Computed values

According to DFT-HSE06, HfNi4Pt (F-43m, no. 216) has an atomic volume of 12.5 Å^3/atom.
At the HISS level, Fe2Co2Al (R-3m, no. 166) shows an atomic volume of 12.3 Å^3/atom.
According to DFT-HSE06, Zr2ZnIn (Pmmm) has an atomic volume of 20.2 Å^3/atom.
At the AM05 level, La3FeSb (P4mm, no. 99) shows an atomic volume of 27.7 Å^3/atom.
According to SCAN+rVV10, ScPd2Ga2 (P-3m1) has an atomic volume of 17.2 Å^3/atom.
According to r²SCAN+rVV10, YAl3N4 (I-42m) has an atomic volume of 12.0 Å^3/atom.
At the DFT-PBEsol level, CdAl2SeTe3 (P1, no. 1) shows an atomic volume of 30.1 Å^3/atom.
According to PET-OMAD-S (machine-learned potential), TiCuAl (Immm) has an atomic volume of 14.2 Å^3/atom.
At the MACE-MPA-0 (machine-learned potential) level, Rb3SeO4H (P-43m, no. 215) shows an atomic volume of 22.5 Å^3/atom.
According to DFT-HSE06, TiAgGa (P4/nmm, no. 129) has an atomic volume of 16.6 Å^3/atom.
At the HSEsol level, Pb5S4Te (C2/m) shows an atomic volume of 27.1 Å^3/atom.
In the lab, Al4C3 (R-3m) shows a volume of 11.42 Å³/atom (diffraction). According to PET-OMat-S (machine-learned potential), rhombohedral Al4C3 (R-3m, no. 166) has an atomic volume of 11.7 Å^3/atom.
At the MS-B86bl level, TiMoSi2 (C2/m) shows an atomic volume of 14.4 Å^3/atom.
Experimentally, LiAlGe (F-43m) has a volume of 17.81 Å³/atom (293 K, diffraction). At the r²SCAN+D3(BJ) level, half-Heusler LiAlGe shows an atomic volume of 17.5 Å^3/atom.
According to DFT-PBEsol, Sc4Ni3PtSb4 (P-43m, no. 215) has an atomic volume of 19.0 Å^3/atom.
According to PET-OMat-S (machine-learned potential), MgCd3S2Se2 (R3m, no. 160) (biaxially strained by +1% in the (0001) plane) has an atomic volume of 21.8 Å^3/atom.
Measurements on TaV2 (Fd-3m) find a volume of 15.29 Å³/atom (diffraction). According to HISS, C15 TaV2 has an atomic volume of 14.6 Å^3/atom.
According to r²SCAN+D3(BJ), Ti3Te5Se (P31m, no. 157) has an atomic volume of 26.3 Å^3/atom.
According to DFT (LDA), Heusler TiPd2Sn (Fm-3m) has an atomic volume of 15.9 Å^3/atom.
At the WC level, Ba3Au2Cd2As4 (P-3m1, no. 164) shows an atomic volume of 26.6 Å^3/atom.
At the HISS level, LaAuN (P4/nmm, no. 129) shows an atomic volume of 18.3 Å^3/atom.
According to mBEEF, Ba2MgCdPt4In2 (C222, no. 21) has an atomic volume of 23.5 Å^3/atom.
According to DFT-HSE06, Ti4NiAg (P4/mmm) has an atomic volume of 15.8 Å^3/atom.
Experiment gives unstrained CdSe (P63mc) a volume of 28.05 Å³/atom (diffraction). According to MS-B86bl, CdSe (Fm-3m, no. 225) (biaxially strained by -1% in the (001) plane) has an atomic volume of 23.1 Å^3/atom.